In2GaAlSb3As in Amm2, #38 by MACE-MPA-0 (machine-learned potential) → isotropic shear modulus μ (Hill approximation) 21.25 GPa, E_VRH 55.37 GPa, highest Γ-point phonon frequency of the simulation cell 294.1 cm-1, alloy formation enthalpy from the Pmm2 parent compounds In2GaAlSb4 and In2GaAlAs4 11.77 meV atom⁻¹
HfZrSn2S4Se4 in C2/m, #12 by PET-OMat-S+D3(BJ) (machine-learned potential) → isotropic shear modulus μ (Hill approximation) 21.36 GPa, E_VRH 53.60 GPa, highest Γ-point phonon frequency of the simulation cell 309.5 cm-1, alloy formation enthalpy from the P2/m parent compounds HfSnS2Se2 and ZrSnS2Se2 0.119 meV atom⁻¹, Poisson's ratio (Voigt–Reuss–Hill average) 0.255
Mg3CuAg4 in C222 by EAM (force field) (remark: doubtful: it relaxed to a cell whose proportions differ from the given one's by over 8%) → isotropic shear modulus μ (Hill approximation) 19.81 GPa, E_VRH 54.86 GPa, highest Γ-point phonon frequency of the simulation cell 340.8 cm-1, alloy formation enthalpy from the C222 parent compounds Mg3Cu5 and Mg3Ag5 -1.752 meV atom⁻¹, Poisson's ratio (Voigt–Reuss–Hill average) 0.385, polycrystalline longitudinal elastic wave velocity v_l 4.040 km s⁻¹
MnFeB2 in Pmc21, #26 by MACE-MPA-0 (machine-learned potential) → isotropic shear modulus μ (Hill approximation) 160.6 GPa, E_VRH 378.9 GPa
ordered Sc0.6Al0.4N in Immm, #71 by PET-MAD-S 1.6 (machine-learned potential) → isotropic shear modulus μ (Hill approximation) 169.4 GPa, E_VRH 403.0 GPa, highest Γ-point phonon frequency of the simulation cell 741.8 cm-1, Poisson's ratio (Voigt–Reuss–Hill average) 0.190, polycrystalline longitudinal elastic wave velocity v_l 10.19 km s⁻¹, polycrystalline shear wave velocity 6.309 km s⁻¹
Li6CdBr8 in Fm-3m by SevenNet-l3i5+D3(BJ) (machine-learned potential) → isotropic shear modulus μ (Hill approximation) 16.37 GPa, E_VRH 41.43 GPa, C11 48.03 GPa, C12 20.13 GPa, C44 18.22 GPa, highest Γ-point phonon frequency of the simulation cell 340.9 cm-1
Ag6In8BiSb in Cm, #8 by PET-MAD-S 1.6 (machine-learned potential) → isotropic shear modulus μ (Hill approximation) 6.23 GPa, E_VRH 17.94 GPa, highest Γ-point phonon frequency of the simulation cell 151.5 cm-1, alloy formation enthalpy from the Pm parent compounds Ag3In4Sb and Ag3In4Bi -0.452 meV atom⁻¹
KNa3Ag8S6 in Cm by PET-OMAD-S (machine-learned potential) → isotropic shear modulus μ (Hill approximation) 13.98 GPa, E_VRH 37.55 GPa, highest Γ-point phonon frequency of the simulation cell 278.3 cm-1, alloy formation enthalpy from the C2/m parent compounds K2Ag4S3 and Na2Ag4S3 2.627 meV atom⁻¹, Poisson's ratio (Voigt–Reuss–Hill average) 0.343, polycrystalline longitudinal elastic wave velocity v_l 3.322 km s⁻¹
HfGeSi4N8 in R3m, #160 by PET-OMAD-S (machine-learned potential) → isotropic shear modulus μ (Hill approximation) 178.0 GPa, E_VRH 433.6 GPa, C11 527.6 GPa, C12 137.3 GPa, C13 116.6 GPa, C33 509.4 GPa
Zr3TeS2 in R32, #155 by r2SCAN → isotropic shear modulus μ (Hill approximation) 71.11 GPa, E_VRH 178.5 GPa, highest Γ-point phonon frequency of the simulation cell 289.2 cm-1, alloy formation enthalpy from the P-6m2 parent compounds ZrTe and ZrS 133.1 meV atom⁻¹
CdHgSeTe in P3m1, #156 by SevenNet-0 (machine-learned potential) → isotropic shear modulus μ (Hill approximation) 8.25 GPa, E_VRH 23.03 GPa, C11 47.07 GPa, C12 33.50 GPa, C13 29.11 GPa, C33 55.13 GPa
BaLi2GeSe4 in I-42m, #121 by MACE-MPA-0 (machine-learned potential) → isotropic shear modulus μ (Hill approximation) 16.61 GPa, E_VRH 42.50 GPa, highest Γ-point phonon frequency of the simulation cell 292.4 cm-1, Poisson's ratio (Voigt–Reuss–Hill average) 0.279, polycrystalline longitudinal elastic wave velocity v_l 3.570 km s⁻¹, polycrystalline shear wave velocity 1.976 km s⁻¹
cubic perovskite KMnF3 in Pm-3m by PET-OMat-S+D3(BJ) (machine-learned potential) → isotropic shear modulus μ (Hill approximation) 29.53 GPa, E_VRH 76.89 GPa, C11 119.8 GPa, C12 37.10 GPa, C44 23.50 GPa, Poisson's ratio (Voigt–Reuss–Hill average) 0.302 [experimental value: shear modulus = 30.96 GPa (perovskite, single crystal, 298 K, Hill average of single-crystal constants, ultrasonic pulse), C11 = 115.3 GPa (perovskite, 293 K, sound velocity), C12 = 39.7 GPa (perovskite, 293 K, sound velocity), C44 = 27.27 GPa (perovskite, 293 K, sound velocity), Poisson's ratio = 0.294 (perovskite, single crystal, 298 K, Hill average of single-crystal constants, ultrasonic pulse)]
zinc blende InP by PET-OMAD-S (machine-learned potential) → isotropic shear modulus μ (Hill approximation) 31.63 GPa, E_VRH 81.37 GPa, C11 90.39 GPa, C12 49.94 GPa, C44 42.69 GPa, Poisson's ratio (Voigt–Reuss–Hill average) 0.286 [experimental value: shear modulus = 34.3 GPa (isotropic average of measured elastic constants), Young's modulus = 86 GPa, C11 = 101.1 GPa, C12 = 56.1 GPa (298 K), C44 = 46 GPa (single crystal, 298 K), Poisson's ratio = 0.292 (isotropic average of measured elastic constants)]
ordered Sc0.5In0.5N in Pmmn, #59 by PET-OMAD-S (machine-learned potential) → isotropic shear modulus μ (Hill approximation) 106.3 GPa, E_VRH 265.8 GPa, Poisson's ratio (Voigt–Reuss–Hill average) 0.250, polycrystalline longitudinal elastic wave velocity v_l 6.963 km s⁻¹, polycrystalline shear wave velocity 4.020 km s⁻¹, Debye temperature derived from elastic moduli 582.8 K
Na2Li4CdCl8 in I4/mmm, #139 by PBE → isotropic shear modulus μ (Hill approximation) 12.25 GPa, E_VRH 31.47 GPa, highest Γ-point phonon frequency of the simulation cell 308.5 cm-1, Poisson's ratio (Voigt–Reuss–Hill average) 0.284, polycrystalline longitudinal elastic wave velocity v_l 4.054 km s⁻¹, polycrystalline shear wave velocity 2.226 km s⁻¹
Mg2Cd2ZnCuO6 in Cm, #8 by MACE-MPA-0 (machine-learned potential) → isotropic shear modulus μ (Hill approximation) 28.43 GPa, E_VRH 78.12 GPa, highest Γ-point phonon frequency of the simulation cell 518.2 cm-1, alloy formation enthalpy from the P1 parent compounds MgCdZnO3 and MgCdCuO3 1.095 meV atom⁻¹
ZnCdHg2S3Se in Pmm2, #25 by Stillinger-Weber (force field) → isotropic shear modulus μ (Hill approximation) 23.69 GPa, E_VRH 63.20 GPa, highest Γ-point phonon frequency of the simulation cell 422.7 cm-1, alloy formation enthalpy from the Pmm2 parent compounds Cd2Hg2S3Se and Zn2Hg2S3Se 0.141 meV atom⁻¹, Poisson's ratio (Voigt–Reuss–Hill average) 0.334, polycrystalline longitudinal elastic wave velocity v_l 3.840 km s⁻¹
Ca2Ir2SO5 in Cm, #8 by SevenNet-l3i5 (machine-learned potential) → isotropic shear modulus μ (Hill approximation) 52.81 GPa, E_VRH 138.8 GPa, highest Γ-point phonon frequency of the simulation cell 632.5 cm-1, alloy formation enthalpy from the Cmcm parent compounds CaIrO3 and CaIrS3 103.3 meV atom⁻¹, Poisson's ratio (Voigt–Reuss–Hill average) 0.314, polycrystalline longitudinal elastic wave velocity v_l 5.074 km s⁻¹
Sn3Ge4Si2C in Cm, #8 by MACE-MPA-0 (machine-learned potential) → isotropic shear modulus μ (Hill approximation) 27.37 GPa, E_VRH 71.51 GPa, highest Γ-point phonon frequency of the simulation cell 440.8 cm-1, alloy formation enthalpy from the Cm parent compounds Sn3Ge4Si3 and Sn3Ge4C3 19.70 meV atom⁻¹, Poisson's ratio (Voigt–Reuss–Hill average) 0.306, empirically estimated Vickers hardness 4.133 GPa
Ca2ZnCoSi4O12 in C2, #5 by PET-OMat-S (machine-learned potential) → isotropic shear modulus μ (Hill approximation) 49.23 GPa, E_VRH 126.3 GPa, highest Γ-point phonon frequency of the simulation cell 1004 cm-1, alloy formation enthalpy from the C2/c parent compounds CaCoSi2O6 and CaZnSi2O6 0.470 meV atom⁻¹
CsTlClBr in P4mm, #99 by PET-OMAD-S (machine-learned potential) → isotropic shear modulus μ (Hill approximation) 4.32 GPa, E_VRH 11.60 GPa, C11 21.98 GPa, C12 16.14 GPa, C13 4.25 GPa, C33 20.54 GPa
Mg2ZnCl6 in C2/m, #12 by PET-OMat-S+D3(BJ) (machine-learned potential) → isotropic shear modulus μ (Hill approximation) 14.66 GPa, E_VRH 37.06 GPa
ordered Mg0.8Cd0.2S in I-4m2, #119 by PET-OMAD-S+D3(BJ) (machine-learned potential) → isotropic shear modulus μ (Hill approximation) 16.07 GPa, E_VRH 44.28 GPa, C11 87.66 GPa, C12 39.86 GPa, C13 54.76 GPa, C33 70.51 GPa
Pb4Sn4S4TeSe3 in I4/mmm by PET-OMAD-S (machine-learned potential) → isotropic shear modulus μ (Hill approximation) 23.62 GPa, E_VRH 61.46 GPa, highest Γ-point phonon frequency of the simulation cell 208.1 cm-1
Ta5Sb2As2 in C2/m, #12 by PET-OMAD-S (machine-learned potential) → isotropic shear modulus μ (Hill approximation) 69.66 GPa, E_VRH 174.8 GPa, highest Γ-point phonon frequency of the simulation cell 258.5 cm-1, alloy formation enthalpy from the I4/m parent compounds Ta5As4 and Ta5Sb4 -18.01 meV atom⁻¹, Poisson's ratio (Voigt–Reuss–Hill average) 0.255, polycrystalline longitudinal elastic wave velocity v_l 4.110 km s⁻¹
ordered RuGe0.5Si0.5 in P21, #4 by PBE → isotropic shear modulus μ (Hill approximation) 89.57 GPa, E_VRH 231.9 GPa, Poisson's ratio (Voigt–Reuss–Hill average) 0.295, polycrystalline longitudinal elastic wave velocity v_l 5.843 km s⁻¹, polycrystalline shear wave velocity 3.154 km s⁻¹, Debye temperature derived from elastic moduli 435.2 K
Fe4Ni in Fmmm by SevenNet-0 (machine-learned potential) → isotropic shear modulus μ (Hill approximation) 51.27 GPa, E_VRH 123.5 GPa, Poisson's ratio (Voigt–Reuss–Hill average) 0.204, polycrystalline longitudinal elastic wave velocity v_l 4.094 km s⁻¹, polycrystalline shear wave velocity 2.495 km s⁻¹, Debye temperature derived from elastic moduli 364.8 K
NaSc3HgSb3As in R3m, #160 by PBE → isotropic shear modulus μ (Hill approximation) 10.74 GPa, E_VRH 29.47 GPa, highest Γ-point phonon frequency of the simulation cell 260.8 cm-1, alloy formation enthalpy from the P-43m parent compounds NaSc3HgSb4 and NaSc3HgAs4 0.054 meV atom⁻¹
MgGeO3 in C2/m by rigid-ion Morse (force field) → isotropic shear modulus μ (Hill approximation) 66.72 GPa, E_VRH 169.7 GPa
Li2TaNbO6 in Amm2, #38 by MACE-MPA-0 (machine-learned potential) → isotropic shear modulus μ (Hill approximation) 16.62 GPa, E_VRH 45.87 GPa, Poisson's ratio (Voigt–Reuss–Hill average) 0.380, polycrystalline longitudinal elastic wave velocity v_l 4.446 km s⁻¹, polycrystalline shear wave velocity 1.958 km s⁻¹, Debye temperature derived from elastic moduli 268.6 K
Ga2PSb in Pmc21 by MACE-MPA-0+D3(BJ) (machine-learned potential) → isotropic shear modulus μ (Hill approximation) 36.74 GPa, E_VRH 94.06 GPa, Poisson's ratio (Voigt–Reuss–Hill average) 0.280, empirically estimated Vickers hardness 5.547 GPa, polycrystalline longitudinal elastic wave velocity v_l 4.901 km s⁻¹, polycrystalline shear wave velocity 2.708 km s⁻¹